Calculated properties

Within HSE06@PBE, ZnCl₂ (zinc(II) chloride) (space group I-42d) is found to have a calculated band gap of 5.43 eV. Within PBE+U, RbV₃NbO₉ (space group Pmn2₁) is found to have a ΔHf of -2.62 eV per atom. Within LAK, TiSi₂O₆ (space group C2) (-2% [010] uniaxial strain) is found to have a volume per atom of 14.0 Å^3/atom. Within DFT-PBEsol, InAl₅Sb₆ (space group C222) (+2.4% [100] uniaxial strain) is found to have a volume per atom of 30.4 Å^3/atom. Within DFT-PBEsol, MnFePtNi₉ (space group Amm2) (ε_biax = -1.2% in the (001) plane) is found to have a volume per atom of 10.9 Å^3/atom. GeSSe (space group P2/m) was studied in DFT (LDA) (remark: doubtful), where its density of states within about 0.2 eV of the Fermi energy equals 0.172 states/eV per atom. BaHfPt2 (space group Amm2) was studied in SCAN, where its density of states within about 0.2 eV of the Fermi energy equals 0.705 states/eV per atom and its Fermi velocity averaged over the Fermi surface equals 3.295 10⁵ m/s. KInHf2Se6 (space group Amm2) (at 2 GPa) was studied in DFT-PBEsol (remark: doubtful: the cell's symmetry or starting geometry may have kept it from a lower structure), where its volume per atom equals 27.0 Å^3/atom. Y₂ScAlN₄ (space group Cm) was studied in DFT-PBEsol (remark: doubtful), where its average high-frequency dielectric constant equals 9.251 and its static refractive index n(0) averaged over directions equals 3.042. Within PET-OMat-S (machine-learned potential), H₄MgO₂Cl₂ (space group C2/m) (remark: doubtful: it relaxed to a cell whose proportions differ from the given one's by over 8%) is found to have a volume per atom of 14.0 Å^3/atom. As measured, it has a volume of 12.65 Å³/atom (298 K, diffraction). CaPd₂Ge₂ (space group I4/mmm) (ε_biax = +1.5% in the (001) plane) was studied in DFT-r2SCAN, where its density of states within about 0.2 eV of the Fermi energy equals 0.500 states/eV per atom, its strain-induced change in total energy equals 1.837 meV atom⁻¹ and its average in-plane stress (tensile positive) equals 1.171 GPa. KLaZr₂O₆ (space group I-42m) (ε_biax = -1.2% in the (001) plane) was studied in DFT-r2SCAN, where its calculated minimum direct band gap equals 4.357 eV. Within DFT-PBEsol, TeSe3 (space group P4/mmm) (+1.6% uniaxial strain along [001]) is found to have a volume per atom of 24.3 Å^3/atom. Within DFT-PBEsol, Ag₃Zn (space group Pm-3m) is found to have a mass density of 10.10 g/cm³, an average distance from each atom to its closest neighbor of 2.828 Å, a lattice parameter a of 3.999 Å and a mean distance between the silver site and the 12 closest atoms of 2.828 Å. Within DFT-PBEsol, cubic Laves phase ZrFe₂ is found to have a lattice parameter a of 6.921 Å, a mass density of 8.131 g/cm³ and an average distance from each atom to its closest neighbor of 2.588 Å. Measurements on ZrFe2 (Fd-3m) find a = 7.065 Å (C15) and a density of 7.7 g/cm³. Ga2Al3As5 (space group R3m) (-4.5% biaxial strain in the (10-10) plane) was studied in DFT-PBE, where its calculated band gap equals 0.78 eV. Within MACE-MPA-0 (machine-learned potential), LaFe4P12 (space group Im-3) is found to have a volume per atom of 14.1 Å^3/atom. Experimentally, it has a volume of 14.13 Å³/atom (diffraction). Within DFT-r2SCAN, a sheet of HfSnS2Te2 (+3% uniaxial strain in its plane, at right angles to a shortest lattice vector) (remark: doubtful) is found to have an electron work function of 5.52 eV. wurtzite zinc monoxide (space group P6₃mc) was studied in PET-MAD-S 1.6 (machine-learned potential), where its volume per atom equals 11.8 Å^3/atom. In the lab, it shows a volume of 11.90 Å³/atom (298 K, diffraction). Within GFN1-xTB (tight binding), PtS (platinous sulfide) (space group P4₂/mmc) (+3.6% [110]/[001] shear strain) (remark: doubtful: it relaxed to a cell whose proportions differ from the given one's by over 8%) is found to have a strain-induced change in total energy of 1.294 meV atom⁻¹ and a τ of 0.622 GPa. Within DFT-PBE, Ruddlesden-Popper Sr2ZrO4 (space group I4/mmm) (+1.6% biaxial strain in the (001) plane) is found to have a harmonic mean of the directional hole effective masses of 1.556 m0, a strain-induced change in total energy of 5.452 meV atom⁻¹ and an average in-plane stress (tensile positive) of 3.494 GPa. Within GFN1-xTB (tight binding), PbSi₃C₄ (space group Pmm2) (using the SnSi₃C₄ cell parameters) (remark: without LO-TO splitting) is found to have a highest-frequency Γ mode without LO–TO splitting of 893 cm-1. NiAs-type molybdenum mononitride was studied in DFT-PBEsol, where its ΔHf equals -0.55 eV per atom. Experiment gives MoN (phase not stated) a formation enthalpy of -70 kJ/mol, or -0.363 eV/atom. cubic KSF (space group Fm-3m) (+3% [111] uniaxial strain, lateral dimensions fixed) was studied in DFT-PBEsol, where its static εr equals 6.9. Within PET-OMAD-S (machine-learned potential), GeSb₂Se₄ (space group I-4m2) (remark: doubtful: it includes the strain energy of another functional's geometry) is found to have a ΔHf of -0.13 eV per atom. Ba₂AlTaO₆ (barium aluminum tantalate) (space group P4/mmm) (ε_biax = +2% in the (100) plane) was studied in HSE06@PBE, where its calculated minimum direct band gap equals 3.243 eV. Co2HfGa2 (space group I4/mmm) was studied in DFT-PBEsol, where its ΔHf equals -0.30 eV per atom. Within PET-OMat-S (machine-learned potential), MnVAsSb (space group P3m1) is found to have a B0 of 67 GPa. Li (space group Im-3m) (started as bcc) was studied in DFT-PBEsol, where its density of states within about 0.4 eV of the Fermi energy equals 0.483 states/eV per atom, its GH equals 4.18 GPa, its VRH Young's modulus equals 11.36 GPa, its elastic stiffness constant C11 equals 14.50 GPa, its elastic stiffness constant C12 equals 13.05 GPa and its elastic stiffness constant C44 equals 10.71 GPa. As measured, Li (Im-3m) has a shear modulus of 4.2 GPa (β (bcc, A2)), a Young's modulus of 11.47 GPa (bcc, 83 K), a C11 of 13.9 GPa, a C12 of 11 GPa (single crystal, 300 K, adiabatic) and a C44 of 8.78 GPa (bcc, single crystal, 298 K). AuPdSi₂ (space group Cmcm) was studied in optB88-vdW, where its density of states within about 0.2 eV of the Fermi energy equals 0.389 states/eV per atom. Within DFT (LDA), fluorite-type CoSi2 (space group Fm-3m) (-1% biaxial strain in the (001) plane) is found to have a density of states within about 0.2 eV of the Fermi energy of 0.328 states/eV per atom, a Fermi velocity averaged over the Fermi surface of 7.742 10⁵ m/s, a strain-induced change in total energy of 2.008 meV atom⁻¹ and an average in-plane stress (tensile positive) of -2.506 GPa. HfVO₄ (space group P-42₁m) (ε_biax = -1% in the (001) plane) was studied in DFT-PBEsol, where its density of states within about 0.4 eV of the Fermi energy equals 0.352 states/eV per atom, its spin polarization P close to the Fermi level equals 95.84 %, its maximum spin magnetic moment on a single atom equals 0.985 μ_B, its strain-induced change in total energy equals 2.905 meV atom⁻¹ and its average in-plane stress (tensile positive) equals -4.005 GPa.